Simulation summary

crystal; space group; case; functional; remark; calculated band gap E_g [eV]; measured
hexagonal Sc2InSe(11-20) surface; P63/mmc; t_film = 3.6 Å; HSE06; -; 0.00; -
YIr2P2; P4/nmm; (100) surface, 8.2 Å film; HISS; -; 0.00; -
ZrPtSi; P-62m; (10-10) surface, 20.8 Å film; PBEsol; -; 0.00; -
monoclinic Nb3Rh7(100) surface; C2/m; t_film = 20.6 Å; HSE12s; -; 0.00; -
orthorhombic NiV2O6(010) surface; Amm2; t_film = 10.7 Å; HSEsol; -; 2.69; -
monoclinic ordered In0.25Ga0.75P0.5As0.5; Cm; -; PBEsol; -; 0.67; -
hexagonal Hf5MoN6(10-10) surface; P-62m; t_film = 9.2 Å; HSE06; -; 0.00; -
orthorhombic ordered Rb0.5Li0.5HCl2; I222; -; TASK; -; 8.51; -
ZrTi6Ge4; R-3m; (0001) surface, 21.1 Å film; HSE12s; -; 0.00; -
tetragonal ordered CuIn0.5Al0.5Te2(100) surface; I-42m; t_film = 15.2 Å; WC; -; 0.59; -
Sc3Pt2Ga3; -; (10-10) slab, thickness t ≈ 12 Å (ordered-cell indices), Ir substitution at the outermost Pt sites; HISS; -; 0.00; -
Sr2Sn2Bi; -; (110) slab, ~9 Å thick, indexed on the ordered crystal's axes; HSE06; -; 0.00; -
tetragonal Cs4Sn3PbBr12; I4/m; -; DD-r²SCANH; -; 1.89; -
Ca3AuSn3Ge2; P-62m; -; HSE06; -; 0.00; -
SrTiN2; -; (100) film, about 10 Å thick; HSE06; -; 2.43; -
BaMg2TeS2; Immm; -; RS-DDH; -; 2.30; -
orthorhombic TiV2WN2(100) surface; Imm2; t_film = 5.9 Å; r²SCAN+SOC; -; 0.00; -
hexagonal CoAl3(0001) surface; P63/mmc; t_film = 15.0 Å; r²SCAN; -; 0.00; -
hexagonal Zr3Ti3SiAs2(10-10) surface; P-62m; t_film = 12.0 Å; TASK; -; 0.00; -
orthorhombic AgInSe2(010) surface; Pna21; t_film = 17.1 Å; HSEsol; -; 1.46; bulk AgInSe2 (I-42d): band gap = 1.18 eV
rhombohedral LaScO3; R-3c; -; HSE06; -; 5.85; LaScO3 (Pnma): band gap = 6.0 eV (onset of optical conductivity)
PtZn3; I4/mmm; (100) surface, 7.5 Å film; r²SCAN; -; 0.00; -
Ru2Co3; Immm; (001) surface, 12.6 Å film; HSE06; -; 0.00; -
Zr6Mo3W; Amm2; -; PBEsol; doubtful: it relaxed to a cell whose proportions differ from the given one's by over 8%; 0.00; -